| formula | symmetry | system | functional | result | observed |
|---|---|---|---|---|---|
| ordered Sn₀.₂₅Si₀.₇₅ | R3̄m | - | DFT-r2SCAN | a-axis length 4.046 Å; lattice parameter c 39.82 Å | - |
| Ru2Cl3Br3 | Amm2 | Pb substituting for Ru, 1 in 8 | rVV10 | a-axis length 6.169 Å; b-axis length 10.79 Å; lattice parameter c 6.231 Å; avg. dopant–NN distance (6 neighbors) 2.910 Å; ΔV/V (per-atom volumes) 5.182 % | - |
| ordered Mg₀.₃₇₅Cd₀.₆₂₅Te | Amm2 | Hg_Cd center (site 3 of 3), on 1 of 10 sublattice sites | DFT-PBE | a-axis length 4.661 Å; b-axis length 9.313 Å; lattice parameter c 26.24 Å; avg. dopant–NN distance (4 neighbors) 2.876 Å; ΔV/V (per-atom volumes) 0.099 % | - |
| ordered InP₀.₆As₀.₄ | Cm | - | DFT-r2SCAN | a-axis length 14.04 Å; b-axis length 4.234 Å; lattice parameter c 10.37 Å | - |
| GeSi₂N₄ | Pm | - | DFT-PBEsol | a-axis length 7.742 Å; b-axis length 2.967 Å; lattice parameter c 7.771 Å; lattice parameter β (conventional cell) 119.7 deg | - |
| HfCrCuSe₄ | P2/m | - | DFT-PBEsol | a-axis length 6.230 Å; b-axis length 3.674 Å; lattice parameter c 11.91 Å | - |
| SiC | Imm2 | ε_biaxial = -3%, strain plane (110) | DFT-PBEsol | a-axis length 2.990 Å; b-axis length 3.116 Å; lattice parameter c 4.228 Å | - |
| RhCo | R-3m | - | DFT-PBEsol | a-axis length 2.604 Å; lattice parameter c 12.48 Å; calculated density 11.00 g/cm3; mean nearest-neighbour distance 2.567 Å; min. internuclear distance 2.567 Å | - |
| Bi₂Ni | C2/m | - | DFT-PBE | a-axis length 13.04 Å; b-axis length 4.098 Å; lattice parameter c 5.554 Å; calculated density 10.86 g/cm3; mean nearest-neighbour distance 2.713 Å; lattice parameter β (conventional cell) 100.7 deg | - |
| 1T-SnSSe | - | ε_biaxial = +0.75%, strain plane (0001) | PBE+D3(BJ) | a-axis length 3.782 Å; lattice parameter c 5.845 Å | - |
| TaNbO5 | Pm | Mo substituting for Nb, 1 in 4 | DFT-PBE | a-axis length 3.877 Å; b-axis length 3.875 Å; lattice parameter c 6.829 Å; avg. dopant–NN distance (6 neighbors) 1.973 Å; ΔV/V (per-atom volumes) -0.318 % | - |
| PtS2 | P-3m1 | - | PBE+D3(BJ) | a-axis length 3.584 Å; lattice parameter c 4.643 Å; calculated density 8.334 g/cm3; mean nearest-neighbour distance 2.396 Å; average spacing between adjacent layers 4.643 Å | a = 3.54, c = 5.02 Å (CdI2 type (C6)), density = 7.7 g/cm³ (CdI2 type, single crystal, slightly Pt-deficient, hydrostatic weighing) |
| beta-HfNI | - | - | PBE+D3(BJ) | a-axis length 3.674 Å; lattice parameter c 31.15 Å; calculated density 8.740 g/cm3; mean nearest-neighbour distance 2.441 Å; average spacing between adjacent layers 10.38 Å | a = 3.689, c = 31.329 Å (single crystal, single-crystal X-ray diffraction) |
| Ni₂CoSi₆ | I4/mmm | - | DFT-PBEsol | a-axis length 3.782 Å; lattice parameter c 16.04 Å; calculated density 4.992 g/cm3; mean nearest-neighbour distance 2.303 Å; min. internuclear distance 2.299 Å | - |
| Mo₃WS₄Se₄ | Cm | vanadium substitutional on molybdenum (site 3 of 3), with 8.33% vanadium | PBE+D3(BJ) | a-axis length 25.26 Å; b-axis length 3.221 Å; lattice parameter c 5.569 Å; avg. dopant–NN distance (6 neighbors) 2.393 Å; ΔV/V (per-atom volumes) -0.668 % | - |
| CoSb2Te4 | R-3m | - | rev-vdW-DF2 | a-axis length 4.064 Å; lattice parameter c 40.35 Å; calculated density 7.017 g/cm3; mean nearest-neighbour distance 2.840 Å; average spacing between adjacent layers 13.45 Å | - |